Calculated properties

Q: What does r2SCAN+D3(BJ) give for a neutral H interstitial in K2NbCl6 [P-3m1] (27-atom cell)?
A: The maximum host-atom displacement Δr$_{max}$ is 0.343 Å.

Q: What does SOGGA11 give for Sn at the Zn position in monoclinic Mg$_{5}$Ag$_{5}$Zn$_{2}$ [C2/m] (1 out of 6)?
A: The density of states within about 0.4 eV of the Fermi energy is 0.320 states/eV per atom.

Q: What does DFT-HSE06 give for a (11$\bar{2}$0) slab of trigonal ordered AlAs$_{0.25}$Sb$_{0.75}$ [P3m1] (t$_{film}$ = 6.4 Å)?
A: The average nearest-neighbor distance is 2.566 Å, the z$_{max}$ − z$_{min}$ of the slab's atomic positions is 4.851 Å and the minimum atomic pair distance r$_{min}$ is 2.407 Å.

Q: What does r2SCANh give for Mg3Nb6O11 [P-3m1]?
A: The calculated widest band gap in the vicinity of the Fermi level is 1.173 eV and the calculated HOMO-LUMO energy gap ΔE$_{HL}$ is 1.173 eV.

Task: estimate the vdW-DF-C09 result for a (110) slab of tetragonal CrRh$_{2}$ [I4/mmm] (t$_{film}$ = 9.4 Å) (remark: doubtful: it includes the strain energy of another functional's geometry).
Answer: surface formation energy 3.17 J/m2

Task: estimate the DFT-r2SCAN result for the (10-10) surface of TaNiSi [P-62m] (21.2 Å film).
Answer: average nearest-neighbor distance 2.411 Å, z$_{max}$ − z$_{min}$ of the slab's atomic positions 20.07 Å and minimum atomic pair distance r$_{min}$ 2.306 Å

Q: What does HSE12+SOC give for a (110) slab of tetragonal MgScHfFe [P4mm] (t$_{film}$ = 10.8 Å)?
A: The density of states within about 0.2 eV of the Fermi energy is 0.314 states/eV per atom.

Q: What does DFT-HSE06 give for Ge substituting for Al (next to 6 Pt and 6 W) in WPtAl [I-4m2] (1 in 8)?
A: The substitution energy E$_{sub}$ is 0.95 eV.

Q: What does DFT-r2SCAN give for a (10$\bar{1}$1) slab of AlB2-type hafnium diboride (t$_{film}$ = 19.2 Å)?
A: The E$_{vac}$ − E$_{F}$ is 4.29 eV.
Experimentally, HfB2 (P6/mmm) has a work function of 3.6 eV (298 K).

Q: What does DFT-r2SCAN give for a neutral native O interstitial in rhombohedral La$_{6}$SnO$_{12}$ [R$\bar{3}$] (38 atoms per supercell, pure elements as reference)?
A: The formation energy is 0.19 eV.

Q: What does HSEsol give for tetragonal barium aluminum niobate [P4/mmm]?
A: The calculated widest band gap in the vicinity of the Fermi level is 1.576 eV and the calculated HOMO-LUMO energy gap ΔE$_{HL}$ is 1.576 eV.

Task: estimate the HISS+SOC result for the (11-20) surface of F6 Ra1 Sn1 [R-3] (thickness t = 11.3 Å).
Answer: CBM depth below vacuum 3.07 eV

Task: estimate the LDA+U result for ErTiGe [P4/nmm].
Answer: net magnetization 0.81 μB per atom
As measured, it has a saturation moment per atom of 2.767 μB (polycrystal, in a saturating field, 2 K, magnetisation isotherm up to 7 T).

Task: estimate the r2SCAN+D3(BJ)-ATM result for neutral interstitial H in monoclinic Fr$_{2}$ZnTe$_{2}$ [C2/c] (periodic cell with 30 atoms).
Answer: net spin magnetisation per cell 1 Bohr magnetons and largest local spin magnetic moment μ$_{spin}$ 0.700 Bohr magnetons

Task: estimate the DFT-PBEsol result for a neutral S-on-As antisite in AgCu2AsS4 [I-42m] (40-atom cell) (remark: doubtful: the moment doesn't fit the electron count, so bands are partly filled on this k-mesh).
Answer: net spin magnetisation per cell 0.755 Bohr magnetons and largest local spin magnetic moment μ$_{spin}$ 0.069 Bohr magnetons

Q: What does DFT-HSE06 give for Cl at the O position in hexagonal La$_{3}$YO$_{6}$ [P$\bar{6}$m2] (1 out of 18)?
A: The calculated widest band gap in the vicinity of the Fermi level is 2.864 eV and the calculated HOMO-LUMO energy gap ΔE$_{HL}$ is 0.000 eV.

Task: estimate the DFT-r2SCAN result for Rh substituting for Si in ZrSiO4 [I41/amd] (1 in 6).
Answer: cell parameter a 6.646 Å, lattice constant c 6.109 Å, average bond length at the dopant site (4 nearest neighbors) 1.843 Å and volume change per atom 2.691 %

Q: What does ωB97X give for orthorhombic ordered Ba$_{2}$Hf$_{0.5}$Zr$_{0.5}$O$_{4}$ [Cmmm] (remark: doubtful: it includes the strain energy of another functional's geometry)?
A: The enthalpy of mixing ΔH$_{mix}$ from the I4/mmm end members Ba$_{2}$ZrO$_{4}$ and Ba$_{2}$HfO$_{4}$ is -0.056 meV atom⁻¹.

Q: What does DFT-PBEsol give for a (11$\bar{2}$0) slab of rhombohedral chromium diboride [R$\bar{3}$m] (t$_{film}$ = 8.7 Å)?
A: The density of states within about 0.2 eV of the Fermi energy is 0.500 states/eV per atom, the spin polarization near the Fermi level is -0.65 % and the largest local spin magnetic moment μ$_{spin}$ is 0.892 Bohr magnetons.

Task: estimate the DFT-r2SCAN result for orthorhombic Ga$_{2}$AlP$_{3}$ [C222].
Answer: calculated VBM–CBM gap 1.89 eV

Task: estimate the rVV10 result for trigonal TiP$_{2}$O$_{6}$F$_{2}$ [P$\bar{3}$] (remark: doubtful).
Answer: harmonic mean of the directional hole effective masses 3.565 m₀

Q: What does SCAN+rVV10 give for a neutral Fe vacancy in hexagonal FeIrGa [P$\bar{6}$2m] (27 atoms per supercell, pure elements as reference) (remark: doubtful: it includes the strain energy of another functional's geometry)?
A: The formation energy is 1.54 eV.

Q: What does sX-LDA give for the (100) surface of LiNbWO6 [P-421m] (7.0 Å film)?
A: The calculated minimum direct band gap is 4.060 eV.

Task: estimate the HSEsol+SOC result for a (001) slab of cubic PdHg [P2$_{1}$3] (t$_{film}$ = 10.4 Å) (remark: doubtful: it includes the strain energy of another functional's geometry).
Answer: surface formation energy 0.96 J/m2

Task: estimate the DFT-r2SCAN result for Te at the S position in tetragonal ordered KNaS$_{0.5}$Se$_{0.5}$ [P4mm] (1 out of 4).
Answer: substitution energy E$_{sub}$ 0.43 eV

Q: What does DFT-PBEsol give for a (010) slab of orthorhombic ordered Sn$_{0.75}$Ge$_{0.25}$O$_{2}$ [Immm] (t$_{film}$ = 9.9 Å)?
A: The CBM depth below vacuum is 6.77 eV.

Q: What does rSCAN give for triclinic ordered ZnSn$_{0.5}$Ge$_{0.5}$As$_{0.5}$Sb$_{1.5}$ [P1] (remark: doubtful: it includes the strain energy of another functional's geometry)?
A: The enthalpy of mixing ΔH$_{mix}$ from the C2 end members Zn$_{2}$Sn$_{2}$AsSb$_{3}$ and Zn$_{2}$Ge$_{2}$AsSb$_{3}$ is 5.816 meV atom⁻¹.

Q: What does TASK give for a freestanding sheet of rhombohedral silicon carbide [R3m] (1L nanosheet)?
A: The CBM depth below vacuum is 1.77 eV.
Measurements on SiC (6H, P63mc) find an electron affinity of 3.7 eV (300 K).

Q: What does DFT-PBEsol give for Sr3Ca5 [R-3m]?
A: The V/N is 44.6 Å^3/atom.

Q: What does DFT-r2SCAN give for a neutral native Zr interstitial in hexagonal Zr$_{6}$FeSn$_{2}$ [P$\bar{6}$2m] (periodic cell with 27 atoms)?
A: The density of states within about 0.4 eV of the Fermi energy is 0.860 states/eV per atom.

Q: What does r2SCAN+SOC give for a (11$\bar{2}$0) slab of rhombohedral KIrS$_{2}$ [R3m] (t$_{film}$ = 12.9 Å)?
A: The ionization potential (IP) is 3.38 eV.

Q: What does DFT-r2SCAN give for Ir substituting for Co (site 5 of 7) in Ru2Co7Cu7 [P3m1] (4.76% Ir)?
A: The density of states within about 0.4 eV of the Fermi energy is 0.639 states/eV per atom, the spin polarization near the Fermi level is -35.82 %, the net spin magnetisation per cell is 36.57 Bohr magnetons and the largest local spin magnetic moment μ$_{spin}$ is 1.985 Bohr magnetons.